{"formula": "Ga4TeSeS2", "case": "sheet, +2% biaxial strain in its plane", "xc": "DFT-r2SCAN", "directionally averaged hole effective mass (harmonic mean) [m_0]": 0.241, "E(ε) − E(0) [meV/atom]": 6.646, "mean in-plane 2D stress (positive = tensile) [N/m]": 1.785}
{"formula": "MAX-phase AlTi2N", "case": "biaxially strained by -1% in the (0001) plane", "xc": "DFT-r2SCAN", "density of states within about 0.2 eV of the Fermi energy [states/eV per atom]": 0.440}
{"formula": "AlFeLa2O6", "sg": "#123", "xc": "DFT-PBEsol", "magnetization M [Bohr magnetons per atom]": 0.25}
{"formula": "θ-tantalum nitride", "sg": "#187", "case": "[1-100] axis strained uniaxially by +2.4%", "xc": "revPBE", "V/N [Å³ per atom]": 11.2, "experiment": "unstrained TaN (P-6m2): volume = 10.78 Å³/atom (diffraction)"}